With HSE, we obtain for YP5 [P2_1/m] (-0.8% axial strain in the [010] direction) an a of 4.961 Å, a lattice constant b of 9.310 Å, a cell parameter along the c axis of 5.351 Å, a density ρ of 3.349 g/cm3, a mean nearest-neighbour distance of 2.292 Å and a shortest bond length from Y to its first coordination sphere of 2.931 Å.

Calculations on ThNBr [P4/nmm] ((001) biaxial strain, ε = -1%) with r²SCAN yield an a of 4.031 Å, a cell parameter along the c axis of 8.405 Å, a density ρ of 7.927 g/cm3, a mean nearest-neighbour distance of 2.666 Å, a shortest bond length from N to its first coordination sphere of 2.332 Å and a largest N–ligand distance in the first coordination shell of 2.332 Å. In experiments on unstrained ThNBr (PbFCl type, P4/nmm), a = 4.11, c = 7.468 Å.

Calculations on CrNi5 [P-62m] with r²SCAN yield an a of 4.305 Å, a cell parameter along the c axis of 4.073 Å, a density ρ of 8.773 g/cm3 and a mean nearest-neighbour distance of 2.464 Å.

With r²SCAN, we obtain for ScAuAg [I4mm] (-2% uniaxial strain along [110]) an a of 3.503 Å, a cell parameter along the c axis of 8.896 Å, a density ρ of 10.65 g/cm3, a mean nearest-neighbour distance of 2.844 Å, a shortest bond length from Au to its first coordination sphere of 2.822 Å and a largest Au–ligand distance in the first coordination shell of 3.051 Å.

With r²SCAN, we obtain for GaAl3AsSb3 [P3m1] an a of 4.272 Å, a cell parameter along the c axis of 14.08 Å, a density ρ of 4.410 g/cm3, a mean nearest-neighbour distance of 2.592 Å, a shortest bond length from Al to its first coordination sphere of 2.476 Å and a largest Al–ligand distance in the first coordination shell of 2.676 Å.

With r²SCAN, we obtain for LT-TiPtGe an a of 5.950 Å, a density ρ of 9.951 g/cm3, a mean nearest-neighbour distance of 2.576 Å and a Ge–neighbour distance averaged over the 4 closest atoms of 2.576 Å. In experiments on it, a = 5.935 Å (powder, diffraction).

Calculations on WMoSi2 [P4mm] with r²SCAN yield an a of 3.174 Å, a cell parameter along the c axis of 5.541 Å, a density ρ of 9.996 g/cm3 and a mean nearest-neighbour distance of 2.570 Å.

Calculations on calcite CaCO3 [R-3c] ((10-10) biaxial strain, ε = +1.5%) with r²SCAN yield an a of 4.988 Å, a cell parameter along the c axis of 17.21 Å, a density ρ of 2.651 g/cm3, a mean nearest-neighbour distance of 1.508 Å, a shortest bond length from Ca to its first coordination sphere of 2.368 Å and a largest Ca–ligand distance in the first coordination shell of 2.385 Å. As measured, unstrained CaCO3 (calcite, R-3c) has a = 4.992, c = 17.062 Å (single crystal, single-crystal synchrotron XRD). As measured, unstrained CaCO3 (trigonal (marble), R-3c) has a density of 2.71 g/cm³.

With r²SCAN, we obtain for delta-TaNO ((001) biaxial strain, ε = -1.5%) an a of 3.849 Å, a cell parameter along the c axis of 10.51 Å, a density ρ of 9.003 g/cm3, a mean nearest-neighbour distance of 1.950 Å, a shortest bond length from N to its first coordination sphere of 1.960 Å and a largest N–ligand distance in the first coordination shell of 2.037 Å.

With r²SCAN, we obtain for Zn2Si [Fm-3m] an a of 5.840 Å, a density ρ of 5.296 g/cm3 and a mean nearest-neighbour distance of 2.529 Å.

With GGA-PBEsol, we obtain for hexagonal Pd2Si an a of 6.467 Å, a cell parameter along the c axis of 3.446 Å, a density ρ of 9.616 g/cm3 and a mean nearest-neighbour distance of 2.456 Å. When it is measured, a = 6.49, c = 3.45 Å (C22 type) and the density is 9.6 g/cm³.

Calculations on InGaZnO4 [R3m] (at 5 GPa) with r²SCAN yield an a of 3.283 Å, a cell parameter along the c axis of 25.53 Å, a density ρ of 6.564 g/cm3, a mean nearest-neighbour distance of 1.963 Å, a shortest bond length from O to its first coordination sphere of 1.895 Å and a largest O–ligand distance in the first coordination shell of 2.175 Å. When InGaZnO4 (amorphous) is measured, the density is 5.9 g/cm³ (film, X-ray reflectivity).

With r²SCAN, we obtain for MoSi2-type Ti2Pd [I4/mmm] an a of 3.103 Å, a cell parameter along the c axis of 9.926 Å, a density ρ of 7.025 g/cm3 and a mean nearest-neighbour distance of 2.732 Å. Experiment gives it a = 3.095 Å (MoSi2 type).

Calculations on Ga4Se3S5 [P1] with r²SCAN yield an a of 6.501 Å, a lattice constant b of 7.329 Å, a cell parameter along the c axis of 7.498 Å, a density ρ of 3.879 g/cm3, a mean nearest-neighbour distance of 2.269 Å and a shortest bond length from Ga to its first coordination sphere of 2.191 Å.

Calculations on BeHgSn2As4 [I-42m] with r²SCAN yield an a of 5.894 Å, a cell parameter along the c axis of 11.53 Å, a density ρ of 6.190 g/cm3 and a mean nearest-neighbour distance of 2.404 Å.

Calculations on InAl2As3 [Imm2] with r²SCAN yield an a of 4.107 Å, a lattice constant b of 12.32 Å, a cell parameter along the c axis of 5.819 Å, a density ρ of 4.438 g/cm3, a mean nearest-neighbour distance of 2.481 Å and a shortest bond length from As to its first coordination sphere of 2.450 Å.

With r²SCAN, we obtain for RuIrGeSi [P4mm] an a of 2.897 Å, a cell parameter along the c axis of 6.425 Å, a density ρ of 12.13 g/cm3 and a mean nearest-neighbour distance of 2.540 Å.

Calculations on Cr3Si-type Nb3Rh with r²SCAN yield an a of 5.148 Å, a density ρ of 9.291 g/cm3, a mean nearest-neighbour distance of 2.650 Å, a shortest bond length from Nb to its first coordination sphere of 2.574 Å and a largest Nb–ligand distance in the first coordination shell of 3.152 Å. Experiment gives it a = 5.132 Å.

With r²SCAN, we obtain for ScCu2GaO4 [P-3m1] ((0001) biaxial strain, ε = +2.25%) an a of 3.169 Å, a cell parameter along the c axis of 11.33 Å, a density ρ of 5.154 g/cm3, a mean nearest-neighbour distance of 1.897 Å, a shortest bond length from O to its first coordination sphere of 1.830 Å and a largest O–ligand distance in the first coordination shell of 2.058 Å.

With r²SCAN, we obtain for Ba2YO3F [P4/nmm] an a of 4.367 Å, a cell parameter along the c axis of 13.66 Å, a density ρ of 5.489 g/cm3 and a mean nearest-neighbour distance of 2.350 Å.

Calculations on KHgBiBr3Cl3 [P1] with r²SCAN (remark: doubtful: two programs disagree under PBEsol) yield an a of 6.906 Å and a lattice constant b of 7.063 Å.

With r²SCAN, we obtain for BaAgAuF6 [C2] an a of 8.050 Å, a lattice constant b of 5.783 Å, a cell parameter along the c axis of 7.742 Å, a density ρ of 5.940 g/cm3, a mean nearest-neighbour distance of 2.092 Å and an interaxial angle β in the conventional cell of 120.4 degrees.

With r²SCAN, we obtain for Cs3HF2 [P-3m1] an a of 4.316 Å, a cell parameter along the c axis of 10.64 Å, a density ρ of 4.237 g/cm3, a mean nearest-neighbour distance of 3.039 Å and a Cs–neighbour distance averaged over the 6 closest atoms of 3.059 Å.

With r²SCAN, we obtain for CsZn4BiAs2 [P4/mmm] (at 0.5 GPa) an a of 4.251 Å, a cell parameter along the c axis of 11.08 Å, a density ρ of 6.249 g/cm3, a mean nearest-neighbour distance of 2.713 Å, a shortest bond length from Cs to its first coordination sphere of 3.788 Å and a largest Cs–ligand distance in the first coordination shell of 4.251 Å.